Simulation summary

Formula & Symmetry & System & Theory & Remark & Volume [Å³/atom] & expt. \\
\hline
ordered LuTe$_{0.5}$S$_{0.5}$ & R3m, #160 & - & SCAN+rVV10 & - & 22.5 & - \\
Pb5Si4C3 & Pm & - & PET-OMat-S (machine-learned potential) & - & 24.1 & - \\
GdCuSi & P6$_{3}$/mmc, #194 & -3% biaxial strain in the (10-10) plane & DFT-PBEsol & - & 17.7 & - \\
Mg$_{2}$ZrAu$_{2}$Ga$_{2}$ & R$\bar{3}$m, #166 & - & DFT-PBEsol & - & 18.4 & - \\
AgInTeS & I2$_{1}$2$_{1}$2$_{1}$, #24 & -2% uniaxial strain along [100] & DFT-PBEsol & - & 27.9 & - \\
Be2Cd2Se3Te & C2 & - & DFT-r2SCAN & - & 23.6 & - \\
CoNi & Pmma, #51 & at 20 GPa & DFT-r2SCAN & - & 9.9 & - \\
rutile MoO2 & P42/mnm & +0.75% biaxial strain in the (110) plane & PET-OMat-S (machine-learned potential) & - & 12.1 & unstrained MoO2 (P42/mnm): volume 11.02 Å³/atom (diffraction) \\
Y2Ni6AlTl3 & C2/m & +3% biaxial strain in the (100) plane & PET-OMat-S (machine-learned potential) & - & 17.8 & - \\
MnFe9CoPt & I4/mmm & I4/mmm order with 100% unlike pairs & DFT-r2SCAN & - & 12.2 & - \\
RuPd$_{3}$Pt$_{2}$Si$_{3}$ & Amm2, #38 & - & BEEF-vdW & - & 14.8 & - \\
zinc blende cadmium sulphide & F$\bar{4}$3m, #216 & +3% uniaxial strain along [110] & PET-OMat-S (machine-learned potential) & - & 26.4 & unstrained CdS (F-43m): volume 24.81 Å³/atom (diffraction) \\
Ag$_{3}$Cu$_{4}$ & I4/mmm, #139 & -3% biaxial strain in the (001) plane & EAM (force field) & doubtful: it relaxed to a cell whose proportions differ from the given one's by over 8% & 13.9 & - \\
chromium monocarbide (CrC) & Fm$\bar{3}$m, #225 & -1% biaxial strain in the (001) plane & DFT-PBEsol & - & 8.1 & - \\
Li3PO4 & Pnma & +3% biaxial strain in the (010) plane & PET-OMAD-S (machine-learned potential) & - & 10.2 & unstrained Li3PO4 (Pnma): volume 9.85 Å³/atom (diffraction) \\
Ti$_{2}$MoSe$_{2}$Te$_{4}$ & P3m1, #156 & - & rVV10 & - & 26.3 & - \\
SrFe2Se4 & I4/m & - & DFT-r2SCAN & doubtful & 24.7 & - \\
SeO2 & P212121 & at 1 GPa & HSE06+D3 & - & 14.4 & SeO2 (P42/mbc) at ambient pressure: volume 14.65 Å³/atom (173 K, diffraction) \\
Al$_{2}$V$_{3}$Mo$_{2}$ & R$\bar{3}$m, #166 & - & HSE12s & - & 14.2 & - \\
CsAlAsH & P3m1 & +1.6% biaxial strain in the (0001) plane & DFT-HSE06 & - & 25.4 & - \\
Sr2HgAsSb & Cmc21 & +1% biaxial strain in the (001) plane & PET-OMAD-S (machine-learned potential) & - & 30.5 & - \\
CdZn4O5 & Immm & +1.5% uniaxial strain along [010] & DFT-r2SCAN & - & 10.6 & - \\
Sn3Si2 & R3m & - & N12 & - & 28.2 & - \\
CS2 & P42/mnm & - & PET-MAD-S 1.6+D3(BJ) (machine-learned potential) & - & 26.6 & - \\
TaWS$_{4}$ & P$\bar{6}$m2, #187 & - & rev-vdW-DF2 & - & 18.6 & - \\
WAlSe4 & C2/m & - & DFT-r2SCAN & - & 21.8 & - \\
Al$_{4}$InP$_{2}$Sb$_{3}$ & Imm2, #44 & +0.75% uniaxial strain along [001] & vdW-DF2 & - & 28.9 & - \\
Rb2LiSbF6 & Fm-3m & - & rVV10 & - & 16.0 & - \\
Hf$_{2}$IrSi$_{2}$ & C2/m, #12 & at 4 GPa & MACE-MPA-0 (machine-learned potential) & - & 16.2 & - \\
Li2BeSnSe4 & I-4 & at 1 GPa & rev-vdW-DF2 & - & 22.5 & - \\
sulphur hexafluoride (SF$_{6}$) & Im$\bar{3}$m, #229 & at 6 GPa & vdW-DF & - & 11.9 & SF6 (C2/m) at ambient pressure: volume 12.64 Å³/atom (diffraction) \\
C10H10Fe & P21/c & - & HSE06+D3 & - & 9.2 & - \\